First-principles data

TaNbInC (P-6m2) / r²SCAN+SOC / calculated E_gap: 0.00 eV
HfMoGe (Pnma) / SevenNet-l3i5 (machine-learned potential) / mean atomic volume: 17.3 Å3/atom
chalcostibite CuSbS2, -2.4% biaxial strain parallel to (001) / HSE / length of lattice vector a: 5.922 Å / b: 3.715 Å / c: 14.87 Å / mass density: 5.063 g cm⁻³ / mean distance to the closest neighbouring atom: 2.334 Å / shortest Cu–neighbor distance in the first coordination shell: 2.299 Å; vs measured: CuSbS2 (orthorhombic chalcostibite, Pnma): a = 6.021, b = 3.802, c = 14.501 Å (powder XRD, on the paper's own axes); unstrained CuSbS2 (chalcostibite, Pnma): density = 4.95 g/cm³ (natural mineral)
GeSiC (P3m1), at a pressure of 12 GPa / r²SCAN / mean atomic volume: 13.0 Å3/atom
InGaNSb (Pm) / HSE (remark: doubtful: it includes the strain energy of another functional's geometry) / E_f: 0.10 eV per atom
Cs2SCl4Br2 (I4/mmm) / r²SCAN / hole effective mass (harmonic mean over directions): 1.995 mₑ
RbNaCaH4 (I4mm) / evGW0@r²SCAN / calculated minimum direct energy gap: 6.268 eV
t-ZrO2, +1% biaxial strain parallel to (100) / PET-MAD-S 1.6 (machine-learned potential) / mean atomic volume: 11.4 Å3/atom; vs measured: unstrained ZrO2 (P42/nmc): volume = 11.16 Å³/atom (diffraction)
LaHfSbO6 (P312) / HSE06+BSE (remark: doubtful) / binding energy E_bind of the lowest momentum-direct exciton: 0.624 eV / refractive index at 589 nm including excitonic effects: 1.968
SrPtGe3 (I4mm) / vdW-DF3-opt2 / average DOS within approximately ±0.2 eV of the Fermi level: 0.333 states/eV per atom
rhombohedral Sb (R-3m), +1% biaxial strain parallel to (11-20) / vdW-DF3-opt2 / ΔE vs. the undeformed cell: 1.296 meV atom⁻¹ / average in-plane stress (tensile positive): 0.692 GPa
Zr2Co2Ag (Immm), on the lattice of Zr2Co2Cu / r²SCAN (remark: without LO-TO splitting) / highest-frequency Γ mode without LO–TO splitting: 327 cm^-1
Pd3In (R-3m) / revTPSS / average DOS within approximately ±0.4 eV of the Fermi level: 0.788 states/eV per atom
RuCuGaAl (F-43m) / r²SCAN+D3(BJ)-ATM / mean atomic volume: 13.1 Å3/atom
YAgSSe (Cmm2), ε_[010] = +0.75%, uniaxial / GGA-PBEsol / mean atomic volume: 22.2 Å3/atom
Ti2Zn2InGa (P-6m2) / r²SCAN / mass density: 6.961 g cm⁻³ / mean distance to the closest neighbouring atom: 2.611 Å / length of lattice vector a: 4.350 Å / c: 5.984 Å / mean Zn-site bond distance (CN = 11): 2.824 Å